Calculated properties

Pd₃Cu₇ (C2/m); DFT-r2SCAN; formation enthalpy: -0.11 eV atom⁻¹
RuPt₃ (Pm-3m); DFT-r2SCAN; calculated Eg: 0.00 eV
Cs₂InH₅ (P4/mmm); mTASK (remark: doubtful: the differences between the cells may be largely numerical noise or rounding); electron effective mass m*: 0.58 mₑ
C40 tantalum disilicide, uniaxial [11-20] strain of +1%; DFT-r2SCAN; density of states within about 0.2 eV of the Fermi energy: 0.324 states/eV per atom; E_strained − E_unstrained: 1.573 meV/atom; uniaxial stress (+ tensile, − compressive): 3.523 GPa
TlFeCl₆ (R-3), parallel magnetic moments; DFT-PBEsol; unit-cell edge length a: 6.172 angstrom; lattice parameter c: 16.87 angstrom; calculated density: 4.232 g/cm3; average nearest-neighbor distance: 2.395 angstrom
Na₂Li₂HfS₂O₂ (C2/m); DFT-HSE06; calculated density: 4.162 g/cm3; average nearest-neighbor distance: 2.183 angstrom; unit-cell edge length a: 11.92 angstrom; length of lattice vector b: 3.365 angstrom; lattice parameter c: 8.280 angstrom; conventional unit cell angle β: 126.5 deg
NaB₆C (Amm2), under biaxial strain of +3% in the (001) plane, other dimensions fixed; DFT-r2SCAN; electron effective mass m*: 0.35 mₑ
Cu3Au-type Ni₃Sn, under biaxial strain of +1% in the (001) plane; DFT-r2SCAN; calculated density: 9.643 g/cm3; average nearest-neighbor distance: 2.609 angstrom; minimum distance from Ni to its nearest neighbors: 2.609 angstrom; d_max from Ni to its first coordination shell: 2.636 angstrom; out-of-plane strain normal to (001): -1.079 %
HfHgS₂ (R-3m); B3PW91; calculated lowest direct bandgap: 1.274 eV
PdV₇Ge₄ (P-3m1); DFT-HSE06; density of states within about 0.4 eV of the Fermi energy: 0.676 states/eV per atom
Sb₂GaPAs₂ (Imm2); MACE-MPA-0 (machine-learned potential) (remark: doubtful: it relaxed to a cell whose proportions differ from the given one's by over 8%); lowest optical phonon frequency at Γ (imaginary shown as negative): 41.94 1/cm
AlGaSnBi₂ (I-4m2); r2SCAN-L; calculated Eg: 0.00 eV
CSe₂ (carbon diselenide) (Cmce), at 4 GPa; r2SCAN+rVV10 (remark: doubtful); direction-averaged hole mass mh (harmonic mean): 0.395 mₑ
Nb3MoAl2B2 (P3m1); DFT-PBEsol; formation enthalpy: -0.42 eV atom⁻¹
CdPt4PdSb (P4/mmm); HSE12s; density of states within about 0.2 eV of the Fermi energy: 0.254 states/eV per atom
Ag₆Cu (C2/m); DFT-r2SCAN; V/N: 16.5 A^3/atom
Ta₂Mn (I4/mmm); PET-OMat-S (machine-learned potential); arithmetic mean of the Voigt and Reuss shear moduli: 91.64 GPa; Young's modulus E in the Hill approximation: 240.9 GPa; stiffness matrix element C11: 358.7 GPa; stiffness matrix element C12: 137.8 GPa; stiffness matrix element C13: 160.3 GPa; stiffness matrix element C33: 311.6 GPa
Ca₂SmIr (Cmcm); SevenNet-0 (machine-learned potential); V/N: 30.0 A^3/atom
C₈H₉ClN₂O₃ (P-1); DFT (LDA); calculated Eg: 3.23 eV
B₆NP₅ (Pmm2), under biaxial strain of -1.5% in the (001) plane; DFT-r2SCAN; V/N: 10.4 A^3/atom
GaAlSe₃ (Cmc2₁), under biaxial strain of +2.4% in the (010) plane, other dimensions fixed; rev-vdW-DF2; direction-averaged hole mass mh (harmonic mean): 0.423 mₑ; E_strained − E_unstrained: 11.19 meV/atom; ⟨σ∥⟩ (tension positive): 3.148 GPa
ordered Ba₀.₂₅Ca₀.₇₅Se (P4/mmm); DFT-r2SCAN; V/N: 29.3 A^3/atom
Ni2Fe2Co2Pd (Pm), Pm order with 46% unlike pairs; WC; total magnetic moment per atom: 1.46 μB/atom
C₁₈H₁₀I₂N₂O₄ (P2₁/c); PET-OMat-S+D3(BJ) (machine-learned potential); V/N: 11.4 A^3/atom [observed: volume = 12.44 Å³/atom (293 K, diffraction)]
ZrMo₂O₈ (zirconium molybdate) (P-3m1), uniaxial [11-20] strain of +1%; rev-vdW-DF2 (remark: doubtful: the cells may differ in a second way, such as a distortion that only some of them made, so their differences needn't come from the stated change); mean ε_trans: -3.282 %
ScZr₅N₆ (C2/m), at 4 GPa; DFT-r2SCAN; V/N: 11.8 A^3/atom
HfTiRh6 (P4/mmm), +2.4% biaxial strain in the (001) plane; DFT-HSE06; density of states within about 0.2 eV of the Fermi energy: 0.664 states/eV per atom; E_strained − E_unstrained: 18.29 meV/atom; ⟨σ∥⟩ (tension positive): 8.015 GPa
Fe₂S₃ (ferric sulfide) (P-31c); DFT-PBEsol; lowest optical phonon frequency at Γ (imaginary shown as negative): -100.6 1/cm
Ag₂In₂GaSn₃ (C222), under biaxial strain of +2% in the (100) plane; DFT-r2SCAN (remark: doubtful: the k-mesh, or the interpolation on it, may be too coarse); unit-cell edge length a: 6.051 angstrom; length of lattice vector b: 9.113 angstrom; lattice parameter c: 6.892 angstrom; average nearest-neighbor distance: 3.026 angstrom; minimum distance from Ga to its nearest neighbors: 3.025 angstrom; d_max from Ga to its first coordination shell: 3.446 angstrom
Mn₃Cu₃Se₈ (R-3m), parallel magnetic moments; DFT-r2SCAN; V/N: 20.0 A^3/atom
BeZn₄S₃Se₂ (R3m); DFT-PBEsol; bulk elastic modulus: 75 GPa
CuInSiTe₄ (I-4); PBEsol+D3(BJ); lowest optical phonon frequency at Γ (imaginary shown as negative): 55.02 1/cm